{"compound": "Ta₂O₅ (010)", "space_group": "Cmmm, no. 65", "system": "6.6 Å slab", "method": "RPBE", "ionization potential [eV]": 5.32}
{"compound": "TiSe2", "system": "sheet", "method": "GGA-PBEsol", "ionization potential [eV]": 6.21}
{"compound": "Cd2SSe", "space_group": "P3m1", "system": "(11-20) surface, 8.6 Å film", "method": "revTPSS", "ionization potential [eV]": 6.02}
{"compound": "zinc blende MgSe (110)", "space_group": "F4̄3m, no. 216", "system": "10.5 Å slab", "method": "GGA-PBEsol", "ionization potential [eV]": 6.20}
{"compound": "Ge₄H", "system": "two-dimensional structure", "method": "HSE", "ionization potential [eV]": 4.69}
{"compound": "ZnCd₂Te₃ (112̄0)", "space_group": "P3m1, no. 156", "system": "6.7 Å slab", "method": "GGA-PBEsol", "ionization potential [eV]": 5.26}
{"compound": "InSc₂Y₂N₅ (110)", "space_group": "I4/mmm, no. 139", "system": "9.5 Å slab", "method": "r²SCAN+rVV10", "ionization potential [eV]": 3.63}
{"compound": "BiScSb₂Te₆", "system": "two-dimensional structure", "method": "GGA-PBE", "remark": "doubtful", "ionization potential [eV]": 4.73}
{"compound": "cubic CdTe (110)", "system": "7.0 Å slab", "method": "RPBE", "ionization potential [eV]": 5.21, "experimental value": "ionisation energy = 5.78 eV ((110) face)"}
{"compound": "Ga2SeS", "space_group": "P3m1", "system": "sheet, 1 layer", "method": "HSE06@PBE", "remark": "doubtful", "ionization potential [eV]": 6.60}
{"compound": "LiGaCl4", "space_group": "C2/m", "system": "sheet, 2 layers", "method": "HSE06@PBE", "ionization potential [eV]": 8.73}
{"compound": "HfSnS4", "space_group": "Imma", "system": "(110) surface, 10.3 Å film", "method": "GGA-PBEsol", "ionization potential [eV]": 6.23}
{"compound": "In₂GaNAs₂ (100)", "space_group": "I4̄m2, no. 119", "system": "4.0 Å slab", "method": "GGA-PBE", "ionization potential [eV]": 4.58}
{"compound": "NbTaO₅ (010)", "space_group": "Cm, no. 8", "system": "9.6 Å slab", "method": "r²SCAN", "ionization potential [eV]": 6.51}
{"compound": "3C-AlN (110)", "system": "9.3 Å slab", "method": "HSE06@PBE", "ionization potential [eV]": 6.64, "experimental value": "AlN (P63mc): ionisation energy = 9.5 eV (air-exposed epitaxial film, unchanged after sputter and anneal, synchrotron ARUPS)"}
{"compound": "MgHg₂STe₂ (100)", "space_group": "Imm2, no. 44", "system": "6.7 Å slab", "method": "GGA-PBEsol", "ionization potential [eV]": 5.05}